Computed values

SevenNet-0 (machine-learned potential) gives cubic intermetallic VZn₃ (space group Pm3̄m) a volume per atom of 14.1 Å^3/atom. When it is measured, the volume is 14.24 Å³/atom (diffraction).

MACE-MPA-0 (machine-learned potential) gives hexagonal FeTe (space group P6₃/mmc) a volume per atom of 18.5 Å^3/atom. In the lab, it shows a volume of 17.67 Å³/atom (diffraction).